DFT results

Formula; Symmetry; Method; Mean atomic volume [Å^3/atom]; expt.
B2 TiZn; Pm-3m; MS2; 15.0; -
Ba2Ti2Fe2As4O; I4/mmm; CHGNet 0.3.0 (machine-learned potential); 20.4; volume = 20.16 Å³/atom (298 K, diffraction)
Pb2YBiO6; P4/mmm; SevenNet-0 (machine-learned potential); 16.4; -
CdI2-type hafnium(IV) sulfide; -; PET-MAD-S 1.6+D3(BJ) (machine-learned potential); 22.4; -